compound & space group & case & theory & remark & result & measured \\
\hline
CuZr3N4 & I4/mmm & - & r2SCAN+D3(BJ)+SOC & - & V/N 11.6 Å3/atom & - \\
AgAuAl2Se4 & I-4 & - & GGA-PBEsol & - & hole effective mass (harmonic mean over directions) 0.220 mₑ & - \\
WNb₃CN₂ & Imm2 & - & MS-B86bl & doubtful: it includes the strain energy of another functional's geometry & ΔEf -0.59 eV per atom & - \\
ordered YSc₀.₅In₀.₅N₂ & Pmm2 & - & GGA-PBEsol & - & min. optical phonon freq. at Γ (imag. as negative) 103.5 cm⁻¹ & - \\
ordered Ba₀.₂₅Sr₀.₇₅S₀.₂₅Se₀.₇₅ & Pmmm & - & PET-MAD-S 1.6 (machine-learned potential) & - & G_VRH 29.57 GPa; VRH-averaged elastic modulus E 72.69 GPa; Γ-point frequency of the computational cell's topmost phonon branch 196.5 cm⁻¹; energy of mixing ΔE_mix (reference states: Ba₄SSe₃ and Sr₄SSe₃, both in space group Pmmm) 15.07 meV/atom; Hill-averaged Poisson ratio 0.229; polycrystalline longitudinal elastic wave velocity vl 4.365 km/s & - \\
ZrNbAl4 & F-43m & - & r²SCAN & - & V/N 16.6 Å3/atom & - \\
NiNO₂F₆ & Cmmm & under 1.5 GPa pressure & HSE06+D3(BJ) & doubtful & computed band-gap energy 1.43 eV & - \\
Sc₂LuS₄ & C2/m & - & r²SCAN & - & mean separation ⟨d⟩ between scandium and its 6 closest neighbors 2.599 angstrom; mean separation ⟨d⟩ between lutetium and its 6 closest neighbors 2.656 angstrom & - \\
TeO2 & Fdd2 & - & HSE & - & computed Eg (direct) 5.273 eV & TeO2 (alpha-TeO2 (paratellurite), P41212): smallest direct gap = 3.79 eV (powder, diffuse reflectance spectroscopy) \\
Pd₂ScMg₂ & C2/m & - & rev-vdW-DF2 & - & V/N 17.6 Å3/atom & - \\
rhombohedral Ca₃SiO₅ & - & +1% strain along [0001], no Poisson relaxation & GGA-PBEsol & - & static dielectric constant κ 10.5 & - \\
AuNaS₂ & C2/m & - & GGA-PBEsol & - & V/N 22.6 Å3/atom & - \\
GaInS₃ & P6₃/mmc & - & GGA-PBEsol & without LO-TO splitting & highest Γ-point phonon frequency 369 cm⁻¹ & - \\
Al₄HfSc & F-43m & - & GGA-PBEsol & - & DOS within ~0.2 eV of EF 0.345 states/eV per atom; G_VRH 90.58 GPa; VRH-averaged elastic modulus E 212.6 GPa; single-crystal elastic constant C11 240.8 GPa; single-crystal elastic constant C12 42.49 GPa; single-crystal elastic constant C44 85.27 GPa & - \\
ordered Mg₀.₂₅Cd₀.₂₅Zn₀.₅Se & Amm2 & - & GGA-PBEsol & - & ΔEf -0.76 eV per atom & - \\
AuCs₅O₂Te & P4/mmm & - & evGW0@PBEsol & - & computed band-gap energy 2.38 eV & - \\
Al₂CuAuSe₄ & I-4 & - & SevenNet-l3i5 (machine-learned potential) & - & K0 62 GPa & - \\
PbSn₃Cs₄Sb₄ & P3m1 & - & HSE & - & computed Eg (direct) 0.625 eV & - \\
Rb₂SeBr₄ & I4/mmm & - & rSCAN & - & ΔEf -1.30 eV per atom & - \\
ordered Cd₀.₅Hg₀.₅Se₀.₅Te₀.₅ & Pm & - & MS2 & doubtful: it includes the strain energy of another functional's geometry & ΔEf -0.31 eV per atom & - \\
SnScMg₂ & P4/mmm & under 6 GPa pressure & DFT-LDA & - & DOS within ~0.2 eV of EF 0.351 states/eV per atom; mean carrier speed at the Fermi energy 6.494 10⁵ m/s & - \\
BaSb2B2O7 & R32 & - & GGA-PBEsol & - & hole effective mass (harmonic mean over directions) 1.053 mₑ; G_VRH 25.35 GPa; VRH-averaged elastic modulus E 68.92 GPa; single-crystal elastic constant C11 158.5 GPa; single-crystal elastic constant C12 81.72 GPa & - \\
Al₂TiSi & I-4m2 & - & MACE-MPA-0 (machine-learned potential) & - & V/N 14.8 Å3/atom & - \\
SnMg₂Te₃ & Immm & - & PET-OMAD-S (machine-learned potential) & - & ΔEf -0.64 eV per atom & - \\
V3CN2 & Amm2 & - & DFT-LDA & - & DOS within ~0.2 eV of EF 0.287 states/eV per atom & - \\
MoVTa₁₀ & C2/m & - & HSE & - & computed band-gap energy 0.00 eV & - \\
Cu2AsTe & P-6m2 & - & HSE & - & DOS within ~0.2 eV of EF 0.443 states/eV per atom; mean carrier speed at the Fermi energy 8.480 10⁵ m/s & - \\
Ni₃Rh₂ & Immm & biaxially strained by -1.5% in the (100) plane, cell otherwise fixed & GGA-PBEsol & - & DOS within ~0.2 eV of EF 1.831 states/eV per atom; largest on-site spin moment 0.000 μB; E_strained − E_unstrained 8.077 meV/atom; mean in-plane normal stress in the tension-positive convention -8.502 GPa & - \\
PdTi₅ & Cmmm & - & EAM (force field) & - & min. optical phonon freq. at Γ (imag. as negative) 22.84 cm⁻¹ & - \\
SrAl2C2 & P-3m1 & +2.4% biaxial strain in the (0001) plane & DFT-LDA & - & E_strained − E_unstrained 14.44 meV/atom; mean in-plane normal stress in the tension-positive convention 6.794 GPa & - \\
Ru₃LaB₂ & P6/mmm & - & HSE & - & DOS within ~0.2 eV of EF 0.511 states/eV per atom & - \\
LuFrS₂ & P6₃/mmc & - & PET-MAD-S 1.6 (machine-learned potential) & - & ΔEf -2.00 eV per atom & - \\